When unstrained KTaO3 (perovskite, Pm-3m) is measured, the band gap is 3.5 eV (approximate). perovskite potassium tantalate (biaxially strained by +2% in the (110) plane, cell otherwise fixed) was studied in DD-PBE0, where its computed E_g equals 3.47 eV.
Ca2RuIrO6 (space group C2/m) was studied in HSE03 (remark: doubtful), where its magnetic moment per atom equals 0.10 Bohr magnetons per atom.
Within r²SCAN, Co4PdPt (space group Cm, #8) (ferromagnetic) is found to have a DOS within ~0.4 eV of E_F of 0.857 states/eV per atom, a spin polarisation near the Fermi level of -68.97 % and a largest local spin magnetic moment μ_spin of 2.096 μ_B.
In2Sb2S3Te3 (space group P2/m, #10) (+3.6% shear deformation between [100] and [010]) was studied in rev-vdW-DF2, where its computed E_g equals 0.00 eV.
When unstrained Sc2GeO5 (C2/c) is measured, the volume is 12.69 Å³/atom (diffraction). Sc2GeO5 (space group C2/c, #15) (-2% axial strain in the [010] direction) was studied in r²SCAN, where its atomic volume equals 12.6 Å^3/atom.
ZrScTi2V2Ru2 (space group P-4m2, #115) was studied in HSEsol, where its DOS within ~0.4 eV of E_F equals 0.315 states/eV per atom and its largest local spin magnetic moment μ_spin equals 2.542 μ_B.
Within LDA, Mg5TeSe4 (space group Immm, #71) (remark: doubtful) is found to have an electron band mass of 0.27 m0.
Within r²SCAN, Ge2H12B2N2 (space group P21/c, #14) (remark: doubtful) is found to have a harmonic average of the effective mass of holes over crystal directions of 2.156 m0.
Within HSE06, Rb2Au6SnPb (space group R3m, #160) (remark: doubtful: it includes the strain energy of another functional's geometry) is found to have an E_f of -0.17 eV atom⁻¹.
La2Au6Al (space group P-3m1) was studied in PBEsol, where its K_0 equals 107 GPa.
Within PBEsol+U, Au2ZnSnS4 (space group I-42m, #121) is found to have an atomic volume of 22.0 Å^3/atom.
FeCl2F6 (space group R-3, #148) was studied in r2SCAN+D3(BJ) (remark: doubtful: the average over energy may be far from the value at the Fermi level itself, and can even change the other way), where its DOS within ~0.2 eV of E_F equals 0.594 states/eV per atom.
Within r²SCAN, Pd2Au8InSn (space group P-1, #2) (biaxially strained by -2.25% in the (001) plane, cell otherwise fixed) is found to have a DOS within ~0.4 eV of E_F of 0.297 states/eV per atom and a ⟨σ_∥⟩ (tension positive) of -7.668 GPa.
Ir8Li3HgGe4 (space group I4/mmm, #139) was studied in r²SCAN, where its atomic volume equals 13.9 Å^3/atom.
Within LDA, CaK2Se2 (space group P-3m1, #164) (+0.8% biaxial strain parallel to (10-10)) (remark: doubtful) is found to have a harmonic average of the effective mass of holes over crystal directions of 2.212 m0.
Mg3CdZnSeTe4 (space group Cm, #8) was studied in MACE-MPA-0 (machine-learned potential) (remark: without LO-TO splitting), where its highest optical phonon frequency at Γ equals 262 cm⁻¹.
Within r²SCAN, CaCo3V4O12 (space group Im-3, #204) is found to have a largest local spin magnetic moment μ_spin of 2.493 μ_B.
Within HSE06, Sr3GeH2 (space group Cmcm, #63) (in the Sr3PbH2 lattice) is found to have a computed minimum direct energy gap of 0.523 eV.
Within LDA, Cd2SeTe (space group P3m1, #156) is found to have an atomic volume of 30.5 Å^3/atom.
Within r2SCAN+SOC, GdAgO2 (space group P63/mmc) is found to have a largest local spin magnetic moment μ_spin of 6.719 μ_B and a magnitude of the largest atomic orbital magnetic moment of 0.002 μ_B.
ZrPtS4 (space group P-1, #2) was studied in GW (G0W0@r2SCAN), where its computed E_g equals 2.09 eV.
Within PBEsol, KLaTi2O6 (space group P4/mmm, #123) is found to have a K_0 of 190 GPa.
HfZr3Si2Ge2 (space group Pm, #6) was studied in r²SCAN, where its avg. NN distance at the Zr site (7 neighbors) equals 2.802 angstrom.
Within N12, Zr2PtSiGe (space group I4/m) is found to have a DOS within ~0.4 eV of E_F of 0.443 states/eV per atom.